First-principles data

[PET-MAD-S 1.6 (machine-learned potential)] InAl₆Sb₅As₂ (Imm2): cell volume per atom = 28.3 Å^3/atom
[GFN1-xTB (tight binding)] GeSi5N8 (Pm), +4.5% shear strain between [010] and [001]: theoretical direct gap E_g,dir = 4.079 eV
[PW91] ordered Hg₀.₅Zn₀.₅S (P3m1), uniaxial [0001] strain of -0.8%: strain energy E_s = 0.396 meV/atom, uniaxial stress (tension positive) = -0.674 GPa
[DFT-r2SCAN] MgVOF₃ (C222₁): highest spin magnetic moment among all atomic sites = 1.920 μB
[PBE+D3(BJ)] HfSeTe (P3m1): cell volume per atom = 26.6 Å^3/atom
[SevenNet-0 (machine-learned potential)] BaCa₂PbO (P4/mmm), +1% biaxial strain parallel to (100): lowest zone-center optical phonon frequency (negative if imaginary) = 21.15 cm-1
[rVV10] TaWCN (Pmm2): average DOS within approximately ±0.2 eV of the Fermi level = 0.122 states/eV per atom
[DFT-PBEsol] PbCaZrSnO₆ (F4̄3m) (remark: doubtful: it includes the strain energy of another functional's geometry): formation energy = -2.39 eV atom⁻¹
[HSE06@PBE] ordered Sn₀.₅Ge₀.₅O (P4/nmm): theoretical energy gap = 0.94 eV
[DFT-PBEsol] Mg₃Au (P6₃/mmc), -0.8% biaxial strain parallel to (0001): theoretical energy gap = 0.00 eV
[DFT-r2SCAN] 4H-ZnS (P63mc), started as P63mc: theoretical direct gap E_g,dir = 2.741 eV; vs experimental value: band gap 3.85 eV (4H)
[SevenNet-0 (machine-learned potential)] Ni₃Ag₃Sn₂ (Pmm2): cell volume per atom = 16.1 Å^3/atom
[DFT-PBE] Al₃PAs₂ (Imm2), under an applied pressure of 1.5 GPa (remark: without LO-TO splitting): top zone-centre optical mode = 420 cm-1
[DFT-r2SCAN] LaLuAl₂O₆ (P4/mmm): hole effective mass m_h* harmonically averaged over directions = 0.838 m_0
[DFT-PBEsol] YAH (YAlO₃), uniaxial [11̄00] strain of -2.4%: cell volume per atom = 11.6 Å^3/atom; vs experimental value: unstrained YAlO3 (P63/mmc): volume 12.34 Å³/atom (diffraction)
[optB88-vdW] ordered CdS₀.₁Se₀.₉ (Cm), sheared by +4.5% between the [010] and [100] axes: electron band mass = 0.06 m_0